formula, space group, case, experiment, method, remark, result
Ba2HgAs2, Ibam, -, -, HSE06 with spin-orbit coupling, -, theoretical electronic band gap 0.73 eV
C₃S₂, #64, -, -, r²SCAN+rVV10, -, modulus of elasticity in shear 4 GPa; E-modulus 10 GPa
SrLaAl, P2/m, -, -, r2SCAN meta-GGA, -, ρ_calc 3.83 g/cm3; energy above the convex hull of competing phases 24 meV per atom; cohesive energy E_c 3.39 eV/atom; DOS at E_F 0.54 per eV per atom
Be₁₆PtIr₄Ge₃, #215, -, -, r2SCAN meta-GGA, -, bulk modulus K 189 GPa
Ca₅MgFe₄C₁₄O₄₀, #2, -, -, r²SCAN+U, -, V/N 11.7 Å³/atom
PdGa, Pm-3m, -, "PdGa (P213): volume = 14.68 Å³/atom (295 K, diffraction)", r2SCAN meta-GGA, -, V/N 14.6 Å³/atom
TiNiTe₄, #13, -, -, r²SCAN+rVV10, -, theoretical electronic band gap 0.00 eV
MoScO₄, #60, -, -, r²SCAN+U, -, ρ_calc 4.92 g/cm3; energy above the convex hull of competing phases 37 meV per atom
Ca2LuBe2Si3, Cmcm, -, -, DFT (PBEsol), -, bulk modulus K 68 GPa
TiFe₂O₅, #9, -, -, r²SCAN+U, -, bulk modulus K 186 GPa
ZrSc₂CoO₆, #73, -, -, r²SCAN+U, -, ρ_calc 4.67 g/cm3; energy above the convex hull of competing phases 39 meV per atom
CrVN, P4/nmm, -, -, r2SCAN meta-GGA, -, ρ_calc 6.50 g/cm3; energy above the convex hull of competing phases 72 meV per atom; cohesive energy E_c 5.15 eV/atom; DOS at E_F 0.72 per eV per atom
ScCoRhSn, F-43m, -, -, r2SCAN meta-GGA, -, maximum local magnetic moment 1.53 Bohr magnetons; μ_0M_s 0.00 T; magnitude of the spin polarization at the Fermi level 0.00 %; energetic preference for ferromagnetism over the lowest-lying alternative ordering -37 meV per magnetic atom
BaSrTiF6, Pbcn, -, -, r²SCAN+U, the magnetic order is undecided, net magnetization 0.22 μ_B/atom
(0001) Zr₃O surface, #194, -, -, r2SCAN meta-GGA, -, electron work function 4.00 eV
In₂B, #5, -, -, r2SCAN meta-GGA, -, V/N 21.7 Å³/atom
GdV, Pm-3m, -, -, r2SCAN meta-GGA, -, heat of formation 0.19 eV/atom
double perovskite TaInBa₂O₆, -, -, -, r²SCANh, -, theoretical electronic band gap 5.70 eV
cubic antiperovskite Ca₃PN, -, -, -, r2SCAN meta-GGA, -, ρ_calc 2.64 g/cm3; energy above the convex hull of competing phases 28 meV per atom; cohesive energy E_c 4.10 eV/atom
NiCuO₃, #148, -, -, r2SCAN meta-GGA, -, bulk modulus K 218 GPa
Al₂Co₃Y, #191, -, -, DFT (PBEsol), the magnetic order is undecided, maximum local magnetic moment 0.56 Bohr magnetons; μ_0M_s 0.00 T; magnitude of the spin polarization at the Fermi level 0.00 %; energetic preference for ferromagnetism over the lowest-lying alternative ordering -1 meV per magnetic atom
maldonite (BiAu₂), -, ISPIN = 1, BiAu2 (Fd-3m): volume = 20.87 Å³/atom (diffraction), r2SCAN meta-GGA, -, V/N 21.5 Å³/atom
Ti₂Y₂O₇, #12, -, "Ti2Y2O7 (Fd-3m): bulk modulus = 170.7 GPa (single crystal, resonant ultrasound spectroscopy)", DFT (PBEsol), -, bulk modulus K 127 GPa
PdCoV, #107, -, -, r2SCAN meta-GGA, -, maximum local magnetic moment 1.63 Bohr magnetons; μ_0M_s 0.16 T; magnitude of the spin polarization at the Fermi level 22 %